DFT results

1T-ZrS2, using the r2SCAN-rVV10 relaxed structure by PBE0 => theoretical smallest direct gap 3.07 eV
CuLaOSe (P4/nmm, #129), using the r²SCAN-relaxed structure by mTASK => theoretical smallest direct gap 2.44 eV [measured: band gap = 2.8 eV (powder, diffuse reflectance absorption edge)]
AuCl3 (P21/c, #14) by AM05 (remark: it relaxed far from the starting structure) => theoretical smallest direct gap 1.72 eV
ZrCuRbS3 (Cmcm, #63), using the r²SCAN-relaxed structure by LC-ωPBE => theoretical smallest direct gap 6.13 eV [measured: band gap = 1.44 eV (diffuse reflectance)]
kesterite ZnCu2GeSe4 by revPBE+D3 => theoretical smallest direct gap 0.09 eV [measured: band gap = 1.38 eV (powder, diffuse reflectance)]
FeSiO3 (Pbca) by PBE0 => theoretical smallest direct gap 4.05 eV
Al6BeO10 (P21/c, #14) by hybrid DFT (HSE06) => theoretical smallest direct gap 7.46 eV
K2O2 (Cmce, #64) by DFT (r2SCAN) => theoretical smallest direct gap 3.02 eV
antifluorite Na2Se by r2SCANh => theoretical smallest direct gap 3.18 eV
CrCs2O4 (Pnma, #62) by r2SCAN0 => theoretical smallest direct gap 5.89 eV
GaYBa2Te5 (Cmc21, #36) by revPBE+D3 => theoretical smallest direct gap 0.37 eV [measured: band gap = 1.08 eV (powder, diffuse reflectance)]
wurtzite-stannite Cu2CdGeS4 (Pmn21) by r2SCAN0 => theoretical smallest direct gap 2.71 eV [measured: band gap = 2.05 eV (orthorhombic)]
InSb2Se4Br (C2/m, #12), using the r2SCAN-rVV10 relaxed structure by HISS => theoretical smallest direct gap 1.93 eV [measured: band gap = 1.35 eV (UV-vis diffuse reflectance)]
Sm2Mn3Sb4S12 (C2/m), on the r2SCAN structure by PBE0 (remark: 4f levels left out) => theoretical smallest direct gap 2.67 eV [measured: optical gap = 1.5 eV]
InPS4 (I-4, #82), using the r²SCAN-relaxed structure by an optimally tuned hybrid with spin-orbit coupling => theoretical smallest direct gap 4.22 eV [measured: band gap = 3.44 eV]
Cs2W3O12Te (P63, #173) by r2SCAN, corrected for spin-orbit coupling => theoretical smallest direct gap 2.98 eV